Calculated properties

[DFT-HSE06] TiTaNbMo6 [Fmm2], (100) surface, 9.1 Å film: work function = 4.66 eV
[DFT-r2SCAN] Ta2NbMo8 [C2/m]: density of states within about 0.4 eV of the Fermi level = 0.498 states/eV per atom
[DFT-r2SCAN] CdAl4P4Se [#160], neutral phosphorus-on-aluminum antisite (site 1 of 4), 40-atom supercell (remark: doubtful): theoretical widest gap near the Fermi level = 0.260 eV
[DFT-PBEsol] L10 FeNi: volume = 10.7 Å³/atom [expt.: volume 11.49 Å³/atom (diffraction)]
[DFT-r2SCAN] In8Si3GeO4 [#5]: energy of mixing from In2GeO and In2SiO in the I-42d structure = 0.416 meV/atom
[DFT-r2SCAN] Ba3GeO5 [#215], gallium replacing germanium, 1 out of 4: net spin moment of the cell = 1 μB, largest spin moment on one atom = 0.249 μB
[DFT-PBEsol] (001)-oriented HoAu2 surface [#139], slab thickness = 4.5 Å: magnetic moment = 1.18 μB/atom
[GAM] InGa4NAs4 [#8], neutral arsenic-on-gallium antisite (site 4 of 4), 30-atom host supercell, chemical potentials taken from the elemental phases (remark: doubtful: it includes the strain energy of another functional's geometry): formation energy = 2.23 eV
[M06-SX] Sn3Ge3STe5 [P1]: theoretical widest gap near the Fermi level = 0.429 eV, theoretical gap between filled and empty levels = 0.429 eV
[DFT-PBEsol] SmSeO3Cl [#62]: largest spin moment on one atom = 4.918 μB
[r2SCAN+rVV10] (11-20)-oriented FePd3 surface [#166], slab thickness = 4.1 Å: surface energy = 2.12 J/m2
[DFT-r2SCAN] Sr2Zn4Ga3Ge [C222], neutral Ga vacancy (4-fold site), 30-atom cell, from the pure elements: formation energy = 0.57 eV
[MACE-MPA-0 (machine-learned potential)] Hf5RhSb2 [#140]: formation energy = -0.55 eV/atom
[HSE06+D3(BJ)] Nb2W2S7Te [P3m1], Sb substituting for W (site 2 of 2), 1 in 6 (remark: doubtful: the cells may differ in a second way, such as a distortion that only some of them made, so their differences needn't come from the stated change): substitution energy = 4.94 eV
[DFT-r2SCAN] CoNiCu3 [R3m], (11-20) surface, 3.7 Å film: density of states within about 0.2 eV of the Fermi level = 0.582 states/eV per atom, spin polarisation near the Fermi level = -46.67 %, largest spin moment on one atom = 2.081 μB
[SevenNet-l3i5 (machine-learned potential)] (110)-oriented AuAg3 surface [#63], slab thickness = 9.9 Å: surface energy = 0.96 J/m2
[DFT-r2SCAN] Ti2Ga [#63], hafnium replacing titanium (next to 6 Ga and 6 Ti), Hf doping level: 12.5%: density of states within about 0.4 eV of the Fermi level = 0.883 states/eV per atom
[DFT-PBEsol] Th2N2Se [P-3m1]: theoretical smallest direct gap = 1.477 eV
[DFT-PBEsol] Mn3Fe3Pt2Ni2 [P4mm], Al substituting for Fe (next to 8 Fe and 4 Mn), 16.7% Al: lattice constant a = 2.685 Å, lattice constant c = 17.19 Å, mean distance from the doped site to its 12 nearest neighbours = 2.572 Å, change in volume per atom = 1.268 %
[DFT-r2SCAN] (010)-oriented SrCaAg3 surface [#63], slab thickness = 13.9 Å: density of states within about 0.2 eV of the Fermi level = 0.537 states/eV per atom
[DFT-HSE06] Sn3PbF12 [#123]: volume = 21.8 Å³/atom
[DFT-r2SCAN] K4H3F [#139]: formation energy = -0.95 eV/atom
[DFT-r2SCAN] VAu6Cu [#47], zinc replacing copper, 1 out of 4: substitution energy = -0.44 eV
[DFT-r2SCAN] Ti4N [#221], neutral titanium interstitial, 35-atom supercell: density of states within about 0.4 eV of the Fermi level = 0.894 states/eV per atom